Al2PAs (P3m1, no. 156), at 0.5 GPa by r²SCAN (remark: without LO-TO splitting) → highest-frequency Γ mode without LO–TO splitting 422 cm-1
Al-Ru-Cu compound Al2RuCu (Fm-3m, no. 225), on the lattice of Ti2RuCu by PET-OMat-S (machine-learned potential) (remark: without LO-TO splitting) → highest-frequency Γ mode without LO–TO splitting 261 cm-1
Mo-Mn-Fe-Al compound MoMnFeAl (P4mm, no. 99), +1.2% biaxial strain in the (100) plane by r²SCAN (remark: without LO-TO splitting) → highest-frequency Γ mode without LO–TO splitting 374 cm-1
AlPd2Cu (Fm-3m) by r²SCAN (remark: without LO-TO splitting) → highest-frequency Γ mode without LO–TO splitting 267 cm-1
C3IN (P21/m) by LDA (remark: without LO-TO splitting) → highest-frequency Γ mode without LO–TO splitting 2280 cm-1
ZrRhBi (F-43m), +1% biaxial strain in the (001) plane by r²SCAN (remark: without LO-TO splitting) → highest-frequency Γ mode without LO–TO splitting 190 cm-1
Rb2GaScO4 (P2/m) by HSE06 (remark: without LO-TO splitting) → highest-frequency Γ mode without LO–TO splitting 560 cm-1
A15 V3Pd by optPBE-vdW (remark: without LO-TO splitting) → highest-frequency Γ mode without LO–TO splitting 256 cm-1
yttrium aluminum nitride YAlN2 (P3m1, no. 156) by r²SCAN (remark: without LO-TO splitting) → highest-frequency Γ mode without LO–TO splitting 728 cm-1
Ca-Mg-Ni compound Ca2MgNi2 (Immm, no. 71) by BEEF-vdW (remark: without LO-TO splitting) → highest-frequency Γ mode without LO–TO splitting 244 cm-1
Cu-In compound CuIn (P6/mmm, no. 191) by SOGGA (remark: without LO-TO splitting) → highest-frequency Γ mode without LO–TO splitting 226 cm-1
scandium indium tungsten oxide ScInWO6 (P-31c, no. 163) by MACE-MPA-0+D3(BJ) (machine-learned potential) (remark: without LO-TO splitting) → highest-frequency Γ mode without LO–TO splitting 788 cm-1
Ga2TeSe (P-6m2, no. 187), -2.4% uniaxial strain along [11-20] by r²SCAN+D3(BJ) (remark: without LO-TO splitting) → highest-frequency Γ mode without LO–TO splitting 302 cm-1
HfSn2GeO8 (C2/m, no. 12) by PET-OMAD-S (machine-learned potential) (remark: without LO-TO splitting) → highest-frequency Γ mode without LO–TO splitting 757 cm-1
Sr6Si2N (Fm-3m, no. 225) by PBEsol (remark: without LO-TO splitting) → highest-frequency Γ mode without LO–TO splitting 391 cm-1
CsBaCO3F (P-6m2, no. 187) by r²SCAN (remark: without LO-TO splitting) → highest-frequency Γ mode without LO–TO splitting 1418 cm-1
Cd2SnSiBi4 (I-42m, no. 121) by PBEsol (remark: without LO-TO splitting) → highest-frequency Γ mode without LO–TO splitting 293 cm-1
zinc-blende mercury telluride, -4.5% biaxial strain in the (001) plane by MACE-MPA-0 (machine-learned potential) (remark: without LO-TO splitting) → highest-frequency Γ mode without LO–TO splitting 107 cm-1; vs experimental value: HgTe (zinc blende, F-43m): highest zone-centre phonon = 116 cm⁻¹ (film, 1.5 K, resonant Raman scattering)
titanium vanadium molybdenum carbide Ti4VMo3C4 (R3m, no. 160) by PET-MAD-S 1.6 (machine-learned potential) (remark: without LO-TO splitting) → highest-frequency Γ mode without LO–TO splitting 767 cm-1
titanium manganese telluride TiMnTe4 (P-3m1, no. 164) by rVV10 (remark: without LO-TO splitting) → highest-frequency Γ mode without LO–TO splitting 258 cm-1
VGaF6 (R-3), +2.25% biaxial strain in the (0001) plane by r²SCAN (remark: without LO-TO splitting) → highest-frequency Γ mode without LO–TO splitting 655 cm-1
sodium lithium beryllium sulfide NaLi3Be2S4 (Cm, no. 8) by PBEsol (remark: without LO-TO splitting) → highest-frequency Γ mode without LO–TO splitting 599 cm-1
GaCl2I (P-1, no. 2), at 0.5 GPa by HSE06+D3 (remark: without LO-TO splitting) → highest-frequency Γ mode without LO–TO splitting 422 cm-1
Mn-Co-Sn compound Mn2CoSn (F-43m, no. 216), +1% biaxial strain in the (111) plane by MACE-MPA-0 (machine-learned potential) (remark: without LO-TO splitting) → highest-frequency Γ mode without LO–TO splitting 204 cm-1